{"compound": "Nb2Li16N8O", "space_group": "#148", "system": "under biaxial strain of +0.8% in the (0001) plane", "method": "HSE06@PBE", "theoretical band gap [eV]": 4.52}
{"compound": "Pt2SSe3", "space_group": "#11", "system": "-1% uniaxial strain parallel to [001]", "method": "PBE+D3(BJ)", "longest distance from Pt to its first shell of neighbours [Å]": 2.524, "mean transverse strain [%]": 0.413}
{"compound": "orthorhombic TiLa2O5", "system": "-3% axial strain along [100] at fixed cross-section", "method": "MS2", "theoretical smallest direct gap [eV]": 3.929}
{"compound": "niobium arsenide (NbAs)", "space_group": "#109", "system": "in the NbP lattice", "expt.": "NbAs (tetragonal, I41md): bulk modulus 180 GPa (high-pressure XRD)", "method": "r2SCAN", "bulk modulus [GPa]": 258}